We ran rVV10 on Hg₃S₂Te (No. 5) and found that its atomic volume is 28.0 A^3/atom. When TiHfSi₂O₈ (No. 47) is calculated with PET-OMAD-S+D3(BJ) (machine-learned potential), the atomic volume is 9.6 A^3/atom. We ran PET-MAD-S 1.6 (machine-learned potential) on Mg3ZnS2Se2 (I4/mmm) and found that its atomic volume is 18.7 A^3/atom. When ReMo₃S₈ (No. 25) is calculated with GFN1-xTB (tight binding) (remark: doubtful: it relaxed to a cell whose proportions differ from the given one's by over 8%), the atomic volume is 17.7 A^3/atom. When Si3Ge3N8 (R3) (+1.5% uniaxial strain along [0001]) is calculated with PBE+D3(BJ), the atomic volume is 10.7 A^3/atom. When AlSbO₄ (aluminum antimonate) (No. 152) is calculated with DFT-r2SCAN, the atomic volume is 15.3 A^3/atom. We ran PET-OMAD-S (machine-learned potential) on Ru2GeSi (P21) and found that its atomic volume is 13.5 A^3/atom. We ran DFT-PBEsol on SnSi₄Ge₁₁ (No. 6) (ε_biax = -1% in the (010) plane) and found that its atomic volume is 22.5 A^3/atom. When face-centered cubic gold is calculated with DFT-PBE, the atomic volume is 17.9 A^3/atom. As measured, it has a volume of 16.96 Å³/atom (diffraction). We ran PET-MAD-S 1.6+D3(BJ) (machine-learned potential) on ZnGeN₂ (zinc germanium nitride) (No. 160) and found that its atomic volume is 11.4 A^3/atom. Experiment gives ZnGeN2 (Pna21) a volume of 11.40 Å³/atom (diffraction). When GaScN₂ (No. 156) is calculated with DFT-PBEsol, the atomic volume is 12.9 A^3/atom. We ran DFT-PBEsol on W₂CuMgO₈ (No. 3) and found that its atomic volume is 10.8 A^3/atom. We ran revTPSS on Al₆CuIr (No. 187) (pressurized to 10 GPa) and found that its atomic volume is 14.2 A^3/atom. When cubic barium zirconate is calculated with BLYP, the atomic volume is 15.7 A^3/atom. In experiments on BaZrO3 (Pm-3m), the volume is 14.73 Å³/atom (diffraction). We ran PET-OMat-S (machine-learned potential) on GeSi₅N₈ (No. 6) (ε_biax = +2% in the (001) plane) and found that its atomic volume is 11.2 A^3/atom. When Ta₂YLaO₈ (No. 3) (ε_biax = +1.6% in the (001) plane) is calculated with SevenNet-l3i5 (machine-learned potential), the atomic volume is 13.7 A^3/atom.